Simulation summary

Y3Rh2AuIn3 (No. 189); r2SCAN meta-GGA; DOS(E_F) (with SOC) 0.71 per eV per atom
V2Cr4Ge3C3 (No. 15); r2SCAN meta-GGA; mean atomic volume 11.5 Å³/atom
TmNi4In (No. 216); r2SCAN meta-GGA; Bader partial charge averaged over Tm sites 1.51 e; Bader partial charge averaged over Ni sites -0.44 e; Bader partial charge averaged over In sites 0.26 e
Rb2PdAuO4 (No. 38); r2SCAN meta-GGA; m*_h,a 0.53 mₑ; hole effective mass along the b axis 13 mₑ; effective hole mass along the crystallographic c axis 26 mₑ
Y4TlIn3 (P4/mmm); r2SCAN meta-GGA; imaginary part of the dielectric constant due to interband transitions at 3 eV 10; imaginary part of the dielectric constant due to interband transitions at 5 eV 6.4
Pd5AuAs (No. 123); r2SCAN meta-GGA; volume-normalised absorption cross-section of a small spherical particle in water over 400–700 nm 17 μm²/μm³; volume-normalised absorption cross-section of a small spherical particle in water over 700–1350 nm 5.0 μm²/μm³
RbPaAs2O6 (R-3); r2SCAN meta-GGA; calculated lowest direct energy gap with spin–orbit effects 2.84 eV
V3O5F (No. 6); r²SCAN+U shifted to the HSE06 gap; calculated excess of the optical onset over the energy gap 0.20 eV; threshold energy for direct absorption of 10 per micrometer 1.17 eV; direct absorption coefficient at 589 nm 23 per μm; theoretical maximum power conversion efficiency of a 0.5 μm thick solar cell from direct absorption 24.8 %
Ba2In4Ga3Sn (No. 115); r2SCAN meta-GGA; ⟨V_Bader⟩(Ba) 28.9 Å^3; ⟨V_Bader⟩(In) 27.8 Å^3; ⟨V_Bader⟩(Ga) 25.2 Å^3; ⟨V_Bader⟩(Sn) 30.9 Å^3
SrN (C2/m); r2SCAN meta-GGA; hole band mass in a direction inclined at 42° to [001] 1.9 mₑ; m* of holes at 42° from the normal to (100) 2.4 mₑ; hole effective mass along the b axis 3.8 mₑ
SrAu4Ga2Sn (No. 166); r2SCAN meta-GGA; density of states at the Fermi level 0.28 per eV per atom
Cm2SCl4 (C2/c); r2SCAN meta-GGA; Cm–Cl nearest-neighbor distance 2.78 Å; Cm–S nearest-neighbor distance 2.79 Å
Ba2Pd12As7 (No. 147); r2SCAN meta-GGA; Bader partial charge averaged over Ba sites 1.27 e; Bader partial charge averaged over Pd sites -0.14 e; Bader partial charge averaged over As sites -0.12 e
Ba6Cd2In (No. 69); r2SCAN meta-GGA; Ba 5d partial density of states at the Fermi level per eV per Ba atom 0.84; Cd 4d partial density of states at the Fermi level per eV per Cd atom 0.009; In 5s partial density of states at the Fermi level per eV per In atom 0.042; In 5p partial density of states at the Fermi level per eV per In atom 0.60
Ba3Lu2O7 (No. 139); HSE06 hybrid DFT; max abs(m) in O atomic spheres 0.38 Bohr magnetons
Rb2CdGeI6 (No. 148); r²SCAN+rVV10; mean atomic volume 39.8 Å³/atom
Ti(PO4)F (No. 15); r2SCAN meta-GGA; titanium electric field gradient (V_zz) 7.50 ×10²¹ V/m²; quadrupole asymmetry parameter for titanium 0.17; magnitude of e²qQ/h at the Ti site 44.8 MHz; highest Ti NQR frequency 9.57 MHz; phosphorus electric field gradient (V_zz) -1.16 ×10²¹ V/m²; quadrupole asymmetry parameter for phosphorus 0.94
Ruddlesden-Popper Ba2PbO4 (I4/mmm); HSE06 hybrid DFT; calculated smallest direct band-gap energy E_g,dir 3.11 eV; calculated SOC-corrected band gap 2.42 eV; calculated lowest direct energy gap with spin–orbit effects 3.10 eV [lab value: band gap = 1.45 eV (powder, diffuse reflectance)]
ScCuSi (No. 189); r2SCAN meta-GGA; Bader partial charge averaged over Sc sites 1.54 e; Bader partial charge averaged over Cu sites -0.38 e; Bader partial charge averaged over Si sites -1.16 e
Hf2TcIr (No. 225); r2SCAN meta-GGA; ħω_p (intraband, unscreened) 3.49 eV; lowest plasmon energy 14.40 eV; solar absorptance of an opaque sample 48 %; daylight transmission at 10 nm thickness 17 %; mean imaginary dielectric constant ε₂ due to interband transitions at wavelengths of 800 to 2500 nm 22
Mo2O3F (No. 63); r²SCAN+U; d_NN(Mo–O) 2.00 Å; d_NN(Mo–F) 2.14 Å
RbCoIrS3 (No. 11); r2SCAN meta-GGA; enthalpy of formation -0.73 eV atom⁻¹
ordered Ga0.5Al0.5Br2 (No. 52); r²SCAN+rVV10; m_e* along c 0.73 mₑ; electron effective mass along the a axis 1.6 mₑ; b-axis electron effective mass 1.9 mₑ
Sr2Pd21As6 (No. 225); r2SCAN meta-GGA; strontium electric field gradient (V_zz) 0.00 ×10²¹ V/m²; arsenic electric field gradient (V_zz) 4.66 ×10²¹ V/m²; quadrupole asymmetry parameter for arsenic 0.00; magnitude of e²qQ/h at the As site 35.0 MHz; highest As NQR frequency 17.5 MHz
Gd(SH)3 (P63/m); HSE06 hybrid DFT; calculated band gap 3.00 eV
Sc4ZrCo (No. 12); r2SCAN meta-GGA; ⟨V_Bader⟩(Sc) 15.3 Å^3; ⟨V_Bader⟩(Zr) 38.4 Å^3; ⟨V_Bader⟩(Co) 29.1 Å^3
ordered CoBr1.5Cl0.5 (No. 25); r²SCAN+U+rVV10; m*_h,a 1.0 mₑ; hole effective mass along the b axis 2.2 mₑ
Y3ScSb2 (No. 72); r²SCAN+rVV10; d_NN(Y–Sc) 3.10 Å; d_NN(Y–Sb) 3.12 Å
Ba2Cu2FeF12 (No. 2); r²SCAN+U; conduction-band effective mass 16.00 mₑ
Ba3BiO3Cl3 (Pnma); r²SCAN+rVV10; energy separation between the two highest valence bands 0.00 eV
Sr2AuZn3Ge4 (P-4m2); r2SCAN meta-GGA; mean imaginary dielectric constant ε₂ due to interband transitions at wavelengths of 800 to 2500 nm 31
DyCu4In (No. 216); r2SCAN meta-GGA; dysprosium electric field gradient (V_zz) 0.00 ×10²¹ V/m²; copper electric field gradient (V_zz) -5.54 ×10²¹ V/m²; quadrupole asymmetry parameter for copper 0.00; magnitude of e²qQ/h at the Cu site 29.5 MHz; highest Cu NQR frequency 14.7 MHz; indium electric field gradient (V_zz) 0.00 ×10²¹ V/m²